Simulation summary

MACE-MPA-0 (machine-learned potential) gives Ce6Ga2ON in Fm-3m, No. 225 a transverse sound velocity vt of the polycrystalline aggregate of 2.076 km/s and an elastic Debye temperature θD of 243.8 K.
DFT-HSE06 predicts that ScTiNO2 in I212121, No. 24 (lattice parameters set to YTiNO2 values) has a calculated electronic band gap of 2.6 eV.
HSE03 gives LaMn2Ge2N in Cmmm, No. 65 (ε_biax = +2% in the (001) plane) an electronic DOS in a window of about ±0.4 eV centered on the Fermi energy of 0.414 states/eV per atom, a highest spin moment of any atom of 3.877 μB, a strain energy of 6.835 meV atom⁻¹ and an average in-plane stress (σxx + σyy)/2 (tensile > 0) of 3.065 GPa.
PBEsol+U predicts that Nd2Ni2GeSi in P-6m2, No. 187 has an electronic DOS in a window of about ±0.2 eV centered on the Fermi energy of 0.979 states/eV per atom, a spin polarization around the Fermi energy of -11.22 % and a highest spin moment of any atom of 3.027 μB.
DFT-HSE06 gives SnSi6C2Ge5 in R3m, No. 160 an electronic DOS in a window of about ±0.4 eV centered on the Fermi energy of 0.034 states/eV per atom.
DFT-HSE06 gives Li2MnSnSe4 in I-4, No. 82 (ε_biax = -3% in the (001) plane) a total magnetic moment per atom of 0.0 μB per atom.
r2SCAN+SOC predicts that Ba2SnGe in C2 has an electronic DOS in a window of about ±0.4 eV centered on the Fermi energy of 0.399 states/eV per atom.
rVV10 gives BaSeSO6 in R3 a single-crystal elastic constant C44 of 2.13 GPa, an ω_max(Γ) of the simulation cell of 1166 1/cm, a mixing enthalpy with respect to R3 BaS2O6 and R3 BaSe2O6 of 0.317 meV atom⁻¹, a Poisson's ratio from the Hill-averaged bulk and shear moduli of 0.280, a longitudinal wave velocity of the polycrystalline aggregate of 1.989 km/s and a transverse sound velocity vt of the polycrystalline aggregate of 1.099 km/s.
DFT-r2SCAN predicts that ordered AlP0.75As0.25 in R-3m, No. 166 has an electronic DOS in a window of about ±0.2 eV centered on the Fermi energy of 0.245 states/eV per atom.
DFT (LDA) gives Cs2MoO2S2 in C2/c, No. 15 (remark: doubtful: it includes the strain energy of another functional's geometry) an E_form of -1.7 eV atom⁻¹.
optB88-vdW predicts that CuSnS3 in R-3 has an electronic DOS in a window of about ±0.2 eV centered on the Fermi energy of 0.690 states/eV per atom.
DFT-HSE06 predicts that Sc2Co3Ga in R-3m, No. 166 (uniaxial [1-100] strain of -0.5%) has a volume per atom of 14 Å³/atom.
DFT-HSE06 gives Hf3TiIn in Imm2 (+2% uniaxial strain along [100]) a volume per atom of 21 Å³/atom.
DFT-HSE06 gives Ca3S2Se in P-3m1, No. 164 (ε_biax = -1.2% in the (10-10) plane) a calculated electronic band gap of 3.1 eV.
DFT-PBEsol predicts that Ba2Cu2O3 in C2/m, No. 12 (remark: doubtful) has a hole effective mass (harmonic mean over directions) of 3.713 m₀.
Experiment gives TiNiSb (F-43m) a = 5.872 Å (diffraction). DFT-r2SCAN gives TiNiSb in F-43m a mass density of 7.345 g/cc, a mean nearest-neighbor separation of 2.559 Å, an a of 5.911 Å and a mean distance between the titanium site and the 4 closest atoms of 2.559 Å.
DFT-r2SCAN predicts that ScIn2N3 in Immm, No. 71 has an electron effective mass of 0.15 m₀.
When unstrained Si (Fd-3m) is measured, the volume is 20.02 Å³/atom (298 K, diffraction). DFT-PBEsol gives bct silicon in I4/mmm, No. 139 (uniaxial [001] strain of +0.75%) a volume per atom of 21 Å³/atom.
mBEEF gives CaYIrRh3 in R3m, No. 160 (under +1.2% shear between [0001] and [1-100]) an electronic DOS in a window of about ±0.2 eV centered on the Fermi energy of 0.783 states/eV per atom, a strain energy of 0.469 meV atom⁻¹ and a shear stress component of 0.693 GPa.
DFT-PBEsol gives Ga2AlNAs2 in I-4m2, No. 119 (under 2.5 GPa) (remark: without LO-TO splitting) an ω_max(Γ) of 468 1/cm.
PET-OMat-S (machine-learned potential) gives ZrTa3Si2 in Fmm2, No. 42 a minimum optical phonon frequency ω_min at the Γ point (imaginary modes negative) of 98.90 1/cm.
optB88-vdW predicts that InGa2P2As in I-4m2, No. 119 (ε_biax = +1.2% in the (001) plane) has a volume per atom of 24 Å³/atom.
DFT-PBEsol gives cesium zirconium bromide in P-3m1, No. 164 an average high-frequency dielectric constant of 3.731, a n_avg (long-wavelength limit, mean over directions) of 1.931 and a refractive index difference ne − no of -0.029.
DFT-r2SCAN gives Pb5Se4Te in R3m a hole effective mass (harmonic mean over directions) of 0.597 m₀.
DFT-PBEsol predicts that Y2IrNiB2N2 in P-4m2, No. 115 has a compression modulus of 212 GPa.
DFT-HSE06 gives ordered Y2Se0.5S2.5 in Cm, No. 8 a calculated electronic band gap of 2.4 eV.
In experiments on unstrained Ca3SnO (Pm-3m), the volume is 22.59 Å³/atom (diffraction). r2SCAN0 predicts that cubic antiperovskite Ca3SnO (uniaxial [111] strain of -3%) has a volume per atom of 22 Å³/atom.
DFT-PBEsol predicts that InCu3O2 in R-3m, No. 166 (under 10 GPa) (remark: doubtful) has a unit cell dimension c of 9.624 Å, a minimum first-shell distance around O of 1.821 Å and a longest O bond length in the first coordination shell of 1.821 Å.
DFT (LDA) gives Cu2GeCl6 in R-3, No. 148 (lattice parameters set to Cu2SnCl6 values) a minimum optical phonon frequency ω_min at the Γ point (imaginary modes negative) of 31.24 1/cm.
DFT (LDA) gives ordered AuBr0.5I0.5 in P-421m, No. 113 (under 2 GPa) a calculated minimum vertical band gap of 1.125 eV.
DFT-PBEsol gives AgAlSeTe in I212121, No. 24 (remark: doubtful) an average high-frequency dielectric constant of 8.325 and a n_avg (long-wavelength limit, mean over directions) of 2.885.
DFT-PBEsol gives ordered Sr0.8Ba0.2S in I4/mmm, No. 139 a compression modulus of 51 GPa.